First-principles data

1. AgInTe2 (R3m), -2.4% biaxial strain in the (11-20) plane: AM05 average volume per atom 26.8 Å3/atom [experimental value: unstrained AgInTe2 (I-42d): volume 33.02 Å³/atom (diffraction)]